Simulation summary

At the PBEsol level, trigonal ordered LiCl0.5Br0.5 in P3m1, trigonal (ε_biax = +2% in the (0001) plane) shows a lowest optical phonon at the zone centre (negative if imaginary) of 62.84 cm⁻¹ and a mean electronic relative permittivity of 2.685.
According to r2SCAN, hexagonal HgCaOS in P6_3mc, hexagonal (ε_biax = -0.8% in the (0001) plane) (remark: without LO-TO splitting) has a highest zone-center phonon of 532 cm⁻¹.
At the PBEsol level, cubic SrHF in F-43m, cubic (under biaxial strain of +1.5% in the (001) plane, other dimensions fixed) shows an energy relative to the unstrained cell of 2.310 meV/atom and a mean in-plane stress, positive in tension of 1.845 GPa.
According to PBEsol, tetragonal HfSiSe in P4/nmm, tetragonal has an elastic constant C13 of 85.68 GPa, an elastic constant C33 of 192.8 GPa and an elastic constant C44 of 99.03 GPa.
According to PBE, tetragonal Pt3Ir3Ti2B2 in P4mm, tetragonal (under 6 GPa pressure) has a volume of 14.2 Å³ per atom.
According to r2SCAN, fluorite-type Al2Pt in Fm-3m, cubic has a density of states within about 0.2 eV of the Fermi level of 0.378 states/eV per atom and a mean Fermi velocity of 10.36 10⁵ m/s.
According to LDA, cubic perovskite RuSrO3 has a spin polarisation near the Fermi level of 10.67 %.
At the PBE level, tetragonal ZrSiO4 in P4/nbm, tetragonal (shear strain of +4.5% between the [100] and [001] directions) (remark: doubtful) shows a hole mass (harmonic mean over directions) of 1.950 m_e.
At the PBE level, zinc blende AlSb shows an energy relative to the wurtzite structure of -8.45 meV/atom.
At the r2SCAN level, rhombohedral Sn3TiS8 in R-3m, rhombohedral (remark: doubtful: it includes the strain energy of another functional's geometry) shows a formation energy of -0.71 eV per atom.
According to PET-MAD-S 1.6 (machine-learned potential), 10H-ZnS (under uniaxial strain of -1% in the [1-100] direction) has an energy relative to the unstrained cell of 0.584 meV/atom and a uniaxial stress, positive in tension of -0.944 GPa.
At the MACE-MPA-0 (machine-learned potential) level, monoclinic ordered Ge0.25Sn0.75 in C2/m, monoclinic (under 2 GPa pressure) shows a volume of 31.0 Å³ per atom.
According to PBE0, argutite (GeO2) (Pnnm starting model) has a theoretical smallest direct gap of 3.524 eV and an energy relative to the rutile structure of 0.000 meV/atom. Experiment gives GeO2 (P42/mnm) a band gap of 4.68 eV (rutile).
At the PBEsol level, monoclinic Ga3In3Sb2As4 in Pm, monoclinic shows a density of 5.529 g/cm³, a mean distance to the nearest neighbour of 2.542 Å, a lattice constant a of 7.401 Å, a lattice constant b of 4.257 Å, a lattice constant c of 10.46 Å and a β of the conventional cell of 90.20 °.
At the PBE level, orthorhombic VWO4 in Cmmm, orthorhombic (fixed TiVO4 cell) shows a mean distance to the nearest neighbour of 1.914 Å and a mean distance from the W site to its 6 nearest neighbours of 1.972 Å.
According to PBE, Zn5STe4 in I4/mmm has a density of states within about 0.2 eV of the Fermi level of 0.288 states/eV per atom.
At the GFN1-xTB (tight binding) level, orthorhombic ordered InP0.875As0.125 in Fmm2, orthorhombic shows a volume of 26.8 Å³ per atom.
At the HSE06 level, tetragonal ordered Mg0.5Cd0.25Zn0.25O in P4/mmm, tetragonal (ε_biax = -1.5% in the (001) plane) shows a theoretical band gap of 1.82 eV.
According to vdW-DF, trigonal CuBr2 in P-3m1, trigonal has a density of states within about 0.2 eV of the Fermi level of 1.221 states/eV per atom, a mean Fermi velocity of 1.544 10⁵ m/s, a spin polarisation near the Fermi level of -81.28 % and a largest spin moment on one atom of 0.396 μB. In experiments on CuBr2 (C2/m), the ordered moment is 0.39 μB (for Cu, 1.8 K, neutron powder diffraction).
At the GFN1-xTB (tight binding) level, tetragonal ordered Si0.5Ge0.25Sn0.25 in P-4m2, tetragonal (ε_biax = +1% in the (001) plane) shows a volume of 25.1 Å³ per atom.
At the PBE+D3(BJ) level, trigonal ordered Sn0.5Si0.5S2 in P3m1, trigonal shows a hole mass (harmonic mean over directions) of 0.713 m_e.
According to r2SCAN, orthorhombic ordered Cd0.1Zn0.9 in Amm2, orthorhombic (ε_biax = +1.5% in the (001) plane) (remark: doubtful: the k-mesh, or the interpolation on it, may be too coarse) has a density of states within about 0.2 eV of the Fermi level of 0.234 states/eV per atom.
According to PBE, a sheet of W2MoTe2SSe3 (+1.5% biaxial strain in its plane) (remark: doubtful) has an electron affinity of 3.79 eV.
According to rVV10, trigonal PtSn3S8 in P-3m1, trigonal has a lowest optical phonon at the zone centre (negative if imaginary) of 19.69 cm⁻¹.